Eu2Zn2P3 (C2/m): theory against experiment

Volume. Calculations give 20.77 Å³/atom with DFT (PBE), 21.64 Å³/atom with PBE+U, 20.72 Å³/atom with DFT (r2SCAN) and 20.39 Å³/atom with r²SCAN+rVV10. Experiment gives 21.38 Å³/atom (200 K, diffraction).